compound; space group; system; experimental value; method; remark; mean atomic volume [Å3/atom]
trigonal Cd2BaCSe; P3m1, trigonal; -; -; LDA; -; 22
monoclinic SnPbCs4Se6; Cm, monoclinic; +3% biaxial strain in the (001) plane; -; LDA; -; 39
cubic Mn; I-43m, cubic; -; volume 12.21 Å³/atom (298 K, diffraction); PBE; doubtful; 11
rhombohedral Ru4GeC3; R3m, rhombohedral; -; -; PET-MAD-S 1.6 (machine-learned potential); doubtful: it relaxed to a cell whose proportions differ from the given one's by over 8%; 13